Crystal	Symmetry	Case	Functional	Remark	Theoretical bandgap [eV]	experiment
CdCo3O4	R-3m	-	PBEsol	-	0.00	-
Tl2Sc2Bi2S	I4/mmm	-	HSE06	-	0.00	-
Ge2SnSSe2	C2	56% unlike-species pairs, C2 ordering	HSE06	-	0.37	-
Ag4AlGaB2S8	C2	-	PBEsol	-	1.74	-
Y12AlSn3	P4/mmm	+3.38% shear strain between [110] and [001]	TM	-	0.00	-
PbReF6	R-3	-	HLE17	-	2.62	-
HfNiC2	P4/nmm	-	HSE06	-	0.00	-
SnSSe	P63mc	-	r2SCAN	-	1.06	SnSSe (alloy, P-3m1): band gap = 1.59 eV (nanostructure, diffuse reflectance)
CsK2MnSe4	I-42m	-	mBJ	-	1.39	-
AgMnF3	Pm-3m	-	MGGAC	-	0.00	-
Na2ThSb2	P-3m1	+0.75% [1-100]/[11-20] shear strain	HISS	-	1.29	-
SiO2 (silica)	P6322	-	HSE06	-	7.32	SiO2 (phase not stated): band gap = 9.0 eV (300 K)
Ca2MgCu4Ga3	P-4m2	-	r2SCAN+SOC	-	0.00	-
NaTaF6 (sodium hexafluorotantalate)	P42/mcm	-	PBEsol+U	-	6.24	-
Mg2LaAu2Ga2	R-3m	fixed Mg2HfAu2Ga2 cell	LAK	-	0.00	-
CuWS4	P2/c	external pressure of 6 GPa	PBEsol+DMFT	-	0.00	-
Pd2GeO6	C2/m	-	HSE06+D3(BJ)	-	2.79	-
CrCo4Ga3	P4/mmm	external pressure of 4 GPa	HISS	-	0.00	-
Ni5Au	P4/mmm	-	r2SCAN	-	0.00	-
ScAl2Ga2N5	I-4m2	-	HSE06	-	3.69	-
LiBaAgHfS4	P-42c	-	MS1	-	2.09	-
Pb5SnSe6	P-3m1	+1% isotropic strain within the (11-20) plane	LDA	doubtful: the gap is so narrow that the bands may be crossed or inverted	0.05	-
Nb2O5 (niobium(V) oxide)	C2/m	+1.5% [001]/[010] shear strain	DD-r2SCANH	-	5.10	unstrained Nb2O5 (phase not stated): band gap = 3.4 eV (approximate)
Rb3MnO4	I-42m	external pressure of 0.5 GPa	HSE06	-	3.71	-